GaAl2PAs2 [I-4m2, No. 119], (001) in-plane biaxial strain of +3%, no out-of-plane cell relaxation | GW (G₀W₀@PBE) | calculated Eg^dir: 1.653 eV
HfO2 [P4_2/nmc, No. 137], at p = 20 GPa | DFT-PBEsol | average volume per atom: 10.1 A^3/atom [observed: HfO2 (P21/c) at ambient pressure: volume 11.53 Å³/atom (diffraction)]
Bi6Te5Se [P3m1], -2% uniaxial strain along [1-100] | DFT (LDA) | average volume per atom: 32.1 A^3/atom
HfW2TiO8 [Cmm2], +1.5% biaxial strain in the (001) plane, other dimensions held | revPBE | calculated band gap: 0.00 eV
AgCuAl2 [P2/m, No. 10], -1.2% (001) biaxial strain | rev-vdW-DF2 | average volume per atom: 15.0 A^3/atom
ordered Ta0.5Nb0.5W [P2/m, No. 10], +1.5% [010] uniaxial strain | DFT-PBE | cell length a: 2.793 Å | b-axis length: 4.639 Å | c-axis length: 5.341 Å | crystal density: 15.63 g/cm^3 | average nearest-neighbor distance ⟨dNN⟩: 2.788 Å | shortest center-to-vertex distance in the Ta coordination polyhedron: 2.792 Å
PbCdSSe [P4/mmm, No. 123] | MACE-MPA-0 (machine-learned potential) (remark: without LO-TO splitting) | top zone-centre optical mode: 134 cm^-1
PbZrO3 [Amm2, No. 38], +2.4% (001) biaxial strain | DFT-r2SCAN | calculated Eg^dir: 3.261 eV